DFT (r2SCAN) predicts that HfTi4W (Cmmm) has a density of 8.555 g/cm³, a mean distance to the nearest neighbour of 2.751 Å, a lattice constant a of 4.677 Å, a lattice constant b of 14.35 Å, a lattice constant c of 3.203 Å and a mean distance from Ti to its 12 nearest neighbours of 2.973 Å.
MACE-MPA-0 (machine-learned potential) gives Si substituting for B in KBO2 (R-3c) (1 in 12) a substitution energy of 1.29 eV.
CAM-B3LYP predicts that a neutral native Hf interstitial in La2HfO5 (C2/c) (simulation box of 48 atoms) (remark: doubtful: differences from other cells or methods may come from unequal k-meshes, smearings or other settings) has a largest spin moment on one atom of 0.478 μB.
hybrid DFT (HSE06) predicts that Zr6Cu2PN (C2/m) has a volume of 18.0 Å³ per atom.
DFT (r2SCAN) gives Hf2Zr2Co2In5 (P2/m) a density of states within about 0.4 eV of the Fermi level of 0.487 states/eV per atom.
DFT (PBEsol) gives Na2LiRhH6 (Fm-3m) a bulk modulus of 42 GPa.
optB88-vdW predicts that the (001) surface of LaIr4Ge6 (I-42m) (13.4 Å film) has a work function of 4.78 eV.
DFT (PBEsol) gives MnCoPt6 (P4/mmm) (remark: not the ground state) a density of states within about 0.4 eV of the Fermi level of 1.127 states/eV per atom, a spin polarisation near the Fermi level of -21.56 % and a largest spin moment on one atom of 3.760 μB.
hybrid DFT (HSE06) predicts that La6AlTe2 (P-62m) has a density of states within about 0.2 eV of the Fermi level of 1.080 states/eV per atom.
hybrid DFT (HSE06) predicts that neutral antisite Cd on the Zn sublattice (site 2 of 2) in CdHgZn2S4 (Pm) (32-atom supercell, elemental reference states) has a defect formation energy of 0.27 eV.
vdW-DF-cx gives K2CdSnS4 (I-42m) (remark: doubtful: it includes the strain energy of another functional's geometry) an energy of formation of -0.96 eV per atom.
hybrid DFT (HSE06) gives RaPtBr2Cl4 (C2) a density of 4.898 g/cm³, a mean distance to the nearest neighbour of 2.470 Å, a lattice constant a of 7.893 Å, a lattice constant b of 10.46 Å, a lattice constant c of 6.380 Å and a β of the conventional cell of 111.5 °.
r²SCAN+SOC gives Ga-site Al in Zr5Ga3 (P63/mcm) (16.7% Al doping) a density of states within about 0.4 eV of the Fermi level of 0.897 states/eV per atom.
DFT (LDA) predicts that Zn-site Hg in ZnSn2 (Fm-3m) (sublattice concentration 1/8) (remark: doubtful) has a density of states within about 0.4 eV of the Fermi level of 0.334 states/eV per atom.
mBEEF predicts that Ti3VN2 (Imma) (remark: doubtful: it includes the strain energy of another functional's geometry) has an energy of mixing from Ti2N and V2N in the P42/mnm structure of 0.854 meV/atom.
LDA+U gives triclinic cupric tungstate (remark: not the ground state) a largest spin moment on one atom of 0.000 μB. As measured, it has an ordered moment of 0.67 μB (for Cu).
DFT (PBEsol) predicts that Li-site Na in K2LiAlP2 (Ibam) (sublattice concentration 1/4) has a computed widest gap near the Fermi level of 1.854 eV and a computed gap between filled and empty levels of 1.854 eV.
DFT (PBEsol) predicts that the (10-10) face of copper disulphide (CuS2) (R-3m) (8.4 Å thick film) (remark: doubtful: the cells may differ in a second way, such as a distortion that only some of them made, so their differences needn't come from the stated change) has a work function of 5.34 eV.
DFT (PBEsol) gives rubidium calcium trifluoride (RbCaF3) (P4/mbm) (remark: without LO-TO splitting) a top optical phonon of 436 cm⁻¹.
WC predicts that the (0 0 1) face of Sr2SiF8 (C2/m) (13.1 Å thick film) has an ionization potential of 6.25 eV.
DFT (PBEsol) predicts that Zr4V8W4C5N3 (Fmm2) has a volume of 11.9 Å³ per atom.
DD-r²SCANH gives O-site Br (4-fold site) in Zr3GeO8 (Fmm2) (sublattice concentration 1/16) a computed widest gap near the Fermi level of 3.251 eV, a computed gap between filled and empty levels of 2.089 eV, a net spin moment of the cell of 1 μB and a largest spin moment on one atom of 0.319 μB.
DFT (r2SCAN) predicts that a neutral Ag vacancy in AgCu3 (P4/mmm) (simulation box of 32 atoms) has a mean outward shift of the defect site's first shell of neighbours of -0.065 Å and a largest shift of a host atom of 0.174 Å.
DFT (r2SCAN) predicts that the (1 0 1) face of Zr3RuFe2 (P4/mmm) (12.0 Å thick film) (remark: doubtful) has a surface energy of 2.23 J/m².